{"compound": "HgBe₂SSe₂", "space_group": "P3m1, #156", "method": "DFT (LDA)", "calculated VBM–CBM gap [eV]": 0.55}
{"compound": "SrTiO₃", "space_group": "R3̄, #148", "experiment": "SrTiO3 (Pm-3m): volume = 11.85 Å³/atom (diffraction)", "method": "PET-OMat-S (machine-learned potential)", "cell volume per atom [Å³ per atom]": 13.6}
{"compound": "Sr2CuGe", "space_group": "R3m", "method": "DFT-PBEsol", "remark": "without LO-TO splitting", "highest Γ-point phonon frequency [cm-1]": 199}
{"compound": "ScAu₄", "space_group": "I4/m, #87", "system": "+0.8% uniaxial strain along [110]", "method": "DFT-HSE06", "calculated VBM–CBM gap [eV]": 0.00}
{"compound": "CoRhFeGa", "space_group": "Pmmm", "method": "DFT-PBEsol", "magnetization M [μB/atom]": 1.12}
{"compound": "Ir₄Sb₃AsSe₄", "space_group": "R3, #146", "method": "DFT-PBEsol", "polycrystalline P-wave velocity [km s⁻¹]": 4.992, "polycrystalline transverse sound velocity [km s⁻¹]": 2.858, "Debye temperature from elastic constants [K]": 353.3}
{"compound": "HfSiC₂", "space_group": "Pmn2₁, #31", "method": "PET-MAD-S 1.6 (machine-learned potential)", "remark": "without LO-TO splitting", "highest Γ-point phonon frequency [cm-1]": 897}
{"compound": "In₄Se₃S", "space_group": "R3m, #160", "system": "+0.5% uniaxial strain along [11-20]", "method": "HSE06+D3(BJ)", "calculated VBM–CBM gap [eV]": 1.21}
{"compound": "Si₃Ge", "space_group": "C2/m, #12", "method": "PET-MAD-S 1.6 (machine-learned potential)", "cell volume per atom [Å³ per atom]": 20.8}
{"compound": "WAlO₄", "space_group": "Cmmm, #65", "system": "-3% uniaxial strain along [001]", "experiment": "unstrained WAlO4 (C2/m): volume = 9.78 Å³/atom (diffraction)", "method": "DFT-HSE06", "cell volume per atom [Å³ per atom]": 9.7}
{"compound": "Ga₄AlP₅", "space_group": "Imm2, #44", "method": "PET-OMat-S (machine-learned potential)", "cell volume per atom [Å³ per atom]": 20.9}
{"compound": "CdMg₂Se₂Te", "space_group": "Cmc2₁, #36", "method": "PET-OMAD-S+D3(BJ) (machine-learned potential)", "Hill shear modulus [GPa]": 12.35, "VRH Young's modulus [GPa]": 34.04, "Poisson's ratio (Hill)": 0.378, "polycrystalline P-wave velocity [km s⁻¹]": 3.760, "polycrystalline transverse sound velocity [km s⁻¹]": 1.667, "Debye temperature from elastic constants [K]": 184.9}
{"compound": "VIrGe", "space_group": "F4̄3m, #216", "method": "DFT-PBEsol", "cell volume per atom [Å³ per atom]": 16.0}
{"compound": "RbHgBiBrCl₅", "space_group": "P1, #1", "method": "DFT-PBEsol", "polycrystalline transverse sound velocity [km s⁻¹]": 1.000, "Debye temperature from elastic constants [K]": 103.0}
{"compound": "MgScZr₂", "space_group": "P4mm, #99", "method": "MACE-MPA-0 (machine-learned potential)", "cell volume per atom [Å³ per atom]": 23.1}
{"compound": "BeZnSe₂", "space_group": "R3m, #160", "method": "TM", "remark": "doubtful: the cell isn't fully relaxed", "cell volume per atom [Å³ per atom]": 19.6}